Simulation summary

Formula	Symmetry	Case	Method	Remark	Result	experimental value
SnHgS₂	R3m	-	r2SCAN	-	density 5.991 g/cm³; mean distance to the nearest neighbour 2.612 Å; lattice constant a 4.060 Å; lattice constant c 22.34 Å; mean distance from the Sn site to its 5 nearest neighbours 2.979 Å	-
CuAu-ordered AgInSe₂	P4̄m2	-	WC	-	theoretical band gap 0.00 eV	AgInSe2 (chalcopyrite, I-42d): band gap = 1.24 eV
BaAg₂Si₂	I4/mmm	-1% biaxial strain in the (110) plane	PET-OMat-S (machine-learned potential)	without LO-TO splitting	highest zone-center phonon frequency 365 cm⁻¹	-
Ru₂ZnAl₃	Cmmm	on the lattice of Ru2AuAl3	PBEsol	-	density of states within about 0.2 eV of the Fermi level 0.376 states/eV per atom; Drude plasma energy (mean over directions) 4.532 eV; resistivity times mean free path, ρλ (mean over directions) 13.62 10⁻¹⁶ Ω m²	-
ZnSe	Fm3̄m	+2% biaxial strain in the (001) plane	HSE03	-	theoretical band gap 0.00 eV	unstrained ZnSe (F-43m): band gap = 2.8 eV (bulk)
GeSi₂	P3m1	+2.4% uniaxial strain along [0001]	HSE06	-	theoretical smallest direct gap 2.060 eV	-
B1 SrSe	-	-	PET-OMAD-S (machine-learned potential)	-	volume 29.7 Å³ per atom	volume = 30.23 Å³/atom (diffraction)
Ga2Al2PSb3	Fmm2	-	MS1	-	mean electron effective mass 0.14 electron masses	-
KNaZn2P2	P-3m1	-	SOGGA	-	lowest optical phonon at the zone centre (negative if imaginary) 66.93 cm⁻¹	-
cubic CaSiO₃ perovskite	Pm3̄m	+2% uniaxial strain along [001], other dimensions held	rigid-ion Morse (force field)	-	energy relative to the unstrained cell 3.428 meV/atom; uniaxial stress, positive in tension 5.517 GPa	-
Cs2PdH4	P42/mnm	+3.6% uniaxial strain along [001], other dimensions held	HSE06	-	theoretical band gap 4.14 eV	-
Sc3NiAl3Si2	P-62m	-	r2SCAN	-	lattice constant a 6.565 Å; lattice constant c 3.960 Å; density 3.715 g/cm³; mean distance to the nearest neighbour 2.585 Å	-
Na₂Mg₂PSb	P4mm	-	PET-OMat-S (machine-learned potential)	-	bulk modulus 31 GPa	-
Sr₂CdO₃	P3̄m1	-	rSCAN	-	theoretical band gap 2.54 eV	-
Fe₄Pd₆ZnAg	I4/mmm	-	r2SCAN	-	theoretical band gap 0.00 eV	-
Ta3Nb3As3Sb2P	C2	-2.25% biaxial strain in the (001) plane, other dimensions held	PET-MAD-S 1.6+D3(BJ) (machine-learned potential)	-	energy relative to the unstrained cell 25.13 meV/atom; mean in-plane stress, positive in tension -10.39 GPa	-
Y2CoNiSe6	R-3	-	AM05	-	volume 19.0 Å³ per atom	-
YLuTaAsO8	I-4m2	-	PET-OMAD-S (machine-learned potential)	without LO-TO splitting	highest zone-center phonon frequency 917 cm⁻¹	-
Ag₂In₂TeS₃	C2	-	LDA	-	theoretical band gap 0.16 eV	-
Pd₄AuIn	C2/m	-	PET-MAD-S 1.6 (machine-learned potential)	-	bulk modulus 143 GPa	-
Na₃SbSe₄	I4̄2m	-	HSE06	-	theoretical band gap 2.49 eV	-
HfV₂O₄	Imma	-	PBEsol	-	bulk modulus 232 GPa	-
ordered Sn₀.₂₅Si₀.₇₅	R3m	-	GFN1-xTB (tight binding)	without LO-TO splitting	highest zone-center phonon frequency 463 cm⁻¹	-
PbSiO₄	P222₁	-	r2SCAN+rVV10	doubtful: it relaxed to a cell whose proportions differ from the given one's by over 8%	volume 16.5 Å³ per atom	-
CaLaIrGa	Amm2	-	HSE06	-	formation energy -0.63 eV per atom	-
In3AlPAs3	R3m	-	HSE06	-	lowest optical phonon at the zone centre (negative if imaginary) 40.10 cm⁻¹	-
Nb₃Ru₄Ir	I4/mmm	-	optB88-vdW	-	volume 15.5 Å³ per atom	-
Pb₅SnSe₃Te₃	P3m1	-	HSE06	-	theoretical smallest direct gap 0.782 eV	-
Bi₂O₂Se	Immm	on the lattice of Bi2O2S	PET-OMAD-S (machine-learned potential)	-	highest zone-centre vibration of the computed cell 493.9 cm⁻¹	-
CaThI₂Br₄	C2	-	rev-vdW-DF2	-	mean electron effective mass 1.27 electron masses	-
infinite-layer SrCuO₂	P4/mmm	-1.6% biaxial strain in the (001) plane	r2SCAN	-	lattice constant a 3.843 Å; lattice constant c 3.480 Å; density 5.918 g/cm³; mean distance to the nearest neighbour 2.089 Å; shortest distance from Sr to its first shell of neighbours 2.592 Å; longest distance from Sr to its first shell of neighbours 2.592 Å	unstrained SrCuO2 (Cmcm): density = 5.32 g/cm³ (single crystal, X-ray density); unstrained SrCuO2 (tetragonal, P4/mmm): a = 3.93, c = 3.43 Å
ZnHg3S4	Amm2	-	HSE06	-	energy of mixing from ZnS and HgS in the P42/mnm structure 18.97 meV/atom	-